Calculated properties

rVV10 gives the Ca(Tl) defect (next to 3 S) in Tl3SCl (C2/m) (substitution level 1/18) a substitution energy of -1.98 eV.

MACE-MPA-0 (machine-learned potential) gives the (010) KTlCdSnTe4 surface (I222) (16.8 Å thick) a surface energy of 0.09 J/m2.

GGA-PBEsol predicts that the (110) CoNi3 surface (P4/mmm) (3.5 Å thick) has a surface energy of 2.66 J/m2.

r2SCAN+D3(BJ)-ATM gives the Vac(V)^0 defect in Mg3VRh4 (P4/mmm) (32-atom host supercell, chemical potentials taken from the elemental phases) (remark: doubtful: it includes the strain energy of another functional's geometry) a defect formation energy of 2.33 eV.

r²SCAN predicts that Ir2Co5 (C2/m) (remark: doubtful: two programs disagree under PBEsol) has a net moment of 1.65 μB/atom.

r²SCAN predicts that Ru9Ir5 (P3m1) has a density of states within about 0.4 eV of the Fermi level of 0.852 states/eV per atom.

In experiments on TaPd2 (Immm), a = 2.896, b = 3.79, c = 8.397 Å (diffraction, on the paper's own axes). r²SCAN gives TaPd2 (Immm) a lattice constant a of 2.874 Å, a lattice constant b of 3.843 Å and a lattice constant c of 8.439 Å.

HSE06 gives the Pt(Ag) defect in AgP3O8 (C2/m) (substitution level 1/4) a lattice constant a of 7.727 Å, a lattice constant b of 4.816 Å, a lattice constant c of 8.464 Å, a mean distance from the doped site to its 2 nearest neighbours of 2.055 Å and a change in volume per atom of 1.997 %.

HSE12 predicts that the (010) surface of Fr2Na3Br5 (C2/m) (4.7 Å film) has a calculated smallest direct gap of 5.255 eV.

GGA-PBEsol predicts that LaY3Ag2 (P4/mmm) has a density of states within about 0.4 eV of the Fermi level of 1.096 states/eV per atom.

r²SCAN predicts that the V(Sb)^0 defect (6-fold site) in BaPd6Sb4 (P-6m2) (33-atom host supercell, chemical potentials taken from the elemental phases) has a defect formation energy of 1.34 eV.

N12 predicts that the (010) surface of UReB4 (Cmmm) (9.3 Å film) has a density of states within about 0.2 eV of the Fermi level of 0.786 states/eV per atom.